Simulation summary

PbCd3S4 in Cm, +1% biaxial strain in the (100) plane
functional: hybrid DFT (HSE06)
minimum optical phonon frequency ω_min at the Γ point (imaginary modes negative): 29.30 cm⁻¹

NaCaCoH₆ in #216
functional: DFT-PBEsol
static dielectric constant κ: 9.1

V₂TiMoSi₄ in #6
functional: DFT-PBEsol
remark: without LO-TO splitting
highest phonon wavenumber at q = 0 (without LO–TO splitting): 465 cm⁻¹

Ga₂AlPSb₂ in #119, in the Ga₂AlPAs₂ lattice
functional: DFT (r2SCAN)
mean distance to the closest neighbouring atom: 2.396 Å
avg. NN distance at the Sb site (4 neighbors): 2.490 Å

Rh₂PdZn₃ in #123
functional: DFT-PBEsol
near-Fermi-level density of states (DOS, window half-width ≈ 0.2 eV): 0.414 states/eV per atom

AgCuIn2S4 in I-42m
functional: DFT-PBEsol
remark: doubtful
c-axis component of the lattice thermal conductivity tensor at 300 K: 3.261 W m-1 K-1

HgZn₃Se₄ in #215
functional: DFT-PBEsol
remark: without LO-TO splitting
highest phonon wavenumber at q = 0 (without LO–TO splitting): 211 cm⁻¹

MnCo₃ in #166
functional: DFT-PBEsol
remark: doubtful
near-Fermi-level density of states (DOS, window half-width ≈ 0.2 eV): 1.566 states/eV per atom
Fermi-surface average of vF: 2.892 10⁵ m/s
spin polarisation near the Fermi level: -17.59 %
VRH shear modulus G: 132.0 GPa
Young's modulus E in the Hill approximation: 329.3 GPa
elastic constant C11: 439.4 GPa

PtAgCu in #107
functional: PET-OMAD-S (machine-learned potential)
mean atomic volume: 14.3 A^3/atom

MgY3N in Pm-3m, +3% biaxial strain in the (001) plane
functional: PET-OMAD-S (machine-learned potential)
remark: without LO-TO splitting
highest phonon wavenumber at q = 0 (without LO–TO splitting): 388 cm⁻¹

Sr2CaNi3Si6 in C2/m
functional: DFT (r2SCAN)
mean atomic volume: 18.4 A^3/atom

AgGaGeSeS3 in P1
functional: DFT-PBEsol
formation energy from the elements: -0.43 eV atom⁻¹

Li₄HgP₂ in #166
functional: GAM
formation energy from the elements: -0.24 eV atom⁻¹

Ge₆MoWCo₄ in #139
functional: DFT (r2SCAN)
mean atomic volume: 13.0 A^3/atom

PtCuAl₄ in #166
functional: hybrid DFT (HSE06)
remark: without LO-TO splitting
highest phonon wavenumber at q = 0 (without LO–TO splitting): 293 cm⁻¹

SnGe in #187, -3% uniaxial deformation along [0001]
functional: WC
near-Fermi-level density of states (DOS, window half-width ≈ 0.2 eV): 0.058 states/eV per atom

In₄Al₂As₃Bi₃ in #156, in the In₄Al₂As₃Sb₃ lattice
functional: HLE17
computed energy gap: 0.00 eV

Ti₃WAu₂ in #123
functional: DFT (LDA)
remark: doubtful
largest local spin magnetic moment μ_spin: 0.000 μ_B

ScInTe2 in R-3m
functional: HSE03
computed energy gap: 0.00 eV

Ba₈ZnCd₃ in #12
functional: PET-MAD-S 1.6 (machine-learned potential)
formation energy from the elements: -0.22 eV atom⁻¹

VAu₄ in #12
functional: hybrid DFT (HSE06)
near-Fermi-level density of states (DOS, window half-width ≈ 0.4 eV): 0.229 states/eV per atom
largest local spin magnetic moment μ_spin: 2.564 μ_B
measured: VAu4 (I4/m): ordered moment = 1 μB (for V, pulsed-field magnetization)

BaCaCuAl in #160
functional: hybrid DFT (HSE06)
mean atomic volume: 34.5 A^3/atom

La2PtRhP2 in P-6m2
functional: DFT-PBEsol
(ρλ)_ab: 17.58 10⁻¹⁶ Ω m²
out-of-plane (c-axis) ρλ product: 408.7 10⁻¹⁶ Ω m²
Poisson's ratio νH in the Hill approximation: 0.342
longitudinal sound speed in the polycrystalline material: 4.625 km/s
aggregate shear-wave velocity VS: 2.266 km/s
Debye temperature (elastic): 277.9 K

Sc₈Zr₂ZnHg in #139, -1% uniaxial deformation along [110]
functional: DFT (r2SCAN)
minimum optical phonon frequency ω_min at the Γ point (imaginary modes negative): 60.67 cm⁻¹

HfTaNbC3 in Imm2, -1.5% uniaxial strain along [100]
functional: DFT (r2SCAN)
first-shell Ta bond distance (max.): 2.267 Å
average lateral strain: 0.331 %

NbRuNiAl in #119, under 4 GPa pressure
functional: DFT (r2SCAN)
dilatation ΔV/V: -1.782 %

GaIBr in C2/m
functional: PBE0
remark: doubtful: it includes the strain energy of another functional's geometry
mixing enthalpy with respect to C2/m GaI₂ and C2/m GaBr₂: 3.488 meV/atom

MgCdHg₂S₄ in #8
functional: MACE-MPA-0 (machine-learned potential)
mean atomic volume: 25.9 A^3/atom

TaS₂ in #166
functional: r2SCAN+rVV10
mean atomic volume: 19.9 A^3/atom
measured: TaS2 (Fmm2): volume = 35.06 Å³/atom (diffraction)

Cu3Au-type Pt₃Sn, +0.5% isotropic strain within the (111) plane
functional: MACE-MPA-0 (machine-learned potential)
remark: without LO-TO splitting
highest phonon wavenumber at q = 0 (without LO–TO splitting): 159 cm⁻¹

Cs₃RbTe₂ in #115
functional: DFT-PBEsol
electron band mass: 0.31 m₀

NaGeCl3 in R3c, +0.75% biaxial strain in the (0001) plane
functional: DFT (r2SCAN)
mean atomic volume: 30.1 A^3/atom